Q: What does DFT-PBE give for monoclinic IrP₂ (#14) (at the lattice parameters of IrAs₂)?
A: The calculated smallest direct gap is 1.127 eV.

Q: What does DFT-PBE give for rhombohedral KLaTe₂ (#166) (uniaxially strained by +3% along [11̄00])?
A: The calculated smallest direct gap is 2.151 eV.

Task: estimate the DFT-PBEsol result for rhombohedral PtSnO₂ (#166).
Answer: V/N 15 A^3/atom

Q: What does DFT (LDA) give for trigonal Cd₂SbBr (#156) (at the lattice parameters of Cd₂AsBr) (remark: doubtful)?
A: The average Fermi velocity is 5.181 10⁵ m/s.

Task: estimate the GFN1-xTB (tight binding) result for rhombohedral In₂Ga₂PAs₃ (#160).
Answer: V/N 25 A^3/atom

Q: What does DFT-PBE give for cubic Pr₃GaC (#221)?
A: The heat of formation is -0.4 eV per atom.

Task: estimate the DFT-PBEsol result for rhombohedral Al₂AsSb (#160).
Answer: hole effective mass (harmonic mean over directions) 0.219 m0, polycrystalline shear modulus in the Voigt-Reuss-Hill approximation 32.93 GPa, aggregate Young's modulus Y (VRH) 83.71 GPa, C11 109.8 GPa and C12 37.90 GPa

Task: estimate the DFT (LDA) result for tetragonal Sr₂CdMoS₆ (#87).
Answer: calculated energy band gap 0.0 eV

Q: What does DFT-PBEsol give for trigonal InGa₃P₄ (#156) (at the lattice parameters of InGa₃As₄)?
A: The calculated smallest direct gap is 0.322 eV.

Q: What does r²SCAN+D3(BJ) give for In5Ga3Se5S3 (Pm)?
A: The minimum first-shell coordination distance d_min of Ga is 2.348 Å and the longest Ga–neighbour distance in the first coordination sphere is 2.629 Å.

Task: estimate the SevenNet-0 (machine-learned potential) result for monoclinic WV₃Si₂Ge₂ (#6) (remark: doubtful: it relaxed to a cell whose proportions differ from the given one's by over 8%).
Answer: heat of formation -0.3 eV per atom

Q: What does PW91 give for In6P3As2Sb (P3m1) (-0.5% biaxial strain in the (0001) plane)?
A: The V/N is 29 A^3/atom.

Q: What does PET-OMAD-S (machine-learned potential) give for monoclinic In₂GaAlN₄ (#8) (uniaxially strained by +2.25% along [100])?
A: The V/N is 13 A^3/atom.

Task: estimate the PET-MAD-S 1.6+D3(BJ) (machine-learned potential) result for trigonal Mo₂S₃Se (#156) (uniaxially strained by +3.6% along [112̄0]).
Answer: V/N 19 A^3/atom

Q: What does rVV10 give for NbMo2WSe8 (Pmm2) (-1.5% biaxial strain in the (010) plane)?
A: The electronic DOS in a window of about ±0.4 eV centered on the Fermi energy is 0.380 states/eV per atom, the ΔE vs. the undeformed cell is 5.931 meV per atom and the mean in-plane stress (negative in compression) is -2.998 GPa.

Task: estimate the PET-OMAD-S (machine-learned potential) result for ZrO2 (P42/nmc) (+1% uniaxial strain along [100]).
Answer: V/N 11 A^3/atom
In the lab, unstrained ZrO2 (P42/nmc) shows a volume of 11.16 Å³/atom (diffraction).

Q: What does PBE+D3(BJ) give for beta-Bi₂Pd?
A: The electronic DOS in a window of about ±0.2 eV centered on the Fermi energy is 0.417 states/eV per atom, the average Fermi velocity is 8.800 10⁵ m/s and the E − E(C2/m) is 14.05 meV per atom.

Q: What does PET-OMAD-S (machine-learned potential) give for cubic KHgCl₃ (#221) (remark: without LO-TO splitting)?
A: The highest-frequency Γ mode without LO–TO splitting is 239 1/cm.

Q: What does DFT-PBEsol give for Mg3Hg3Se2Te4 (P3m1)?
A: The lowest zone-center optical phonon frequency (negative if imaginary) is 13.97 1/cm.

Q: What does DFT-PBEsol give for orthorhombic HfGe₂SiO₈ (#35)?
A: The heat of formation is -2.3 eV per atom.

Q: What does DFT-PBE give for orthorhombic LaNbO₄ (#65)?
A: The calculated energy band gap is 2.0 eV.
Measurements on LaNbO4 (monoclinic fergusonite, C2/c) find a band gap of 4.35 eV (powder, UV-vis diffuse reflectance).

Task: estimate the DFT-PBEsol result for tetragonal SrPbZr₂O₆ (#123).
Answer: V/N 14 A^3/atom

Q: What does GW (G₀W₀@PBE) give for cubic Pb₂TiSnO₆ (#225)?
A: The calculated smallest direct gap is 3.787 eV.

Task: estimate the HSEsol result for tetragonal MgZnO₂ (#115) (at a pressure of 15 GPa).
Answer: calculated energy band gap 3.9 eV
When MgZnO2 (alloy, P63mc) is measured, the band gap is 4.5 eV (film).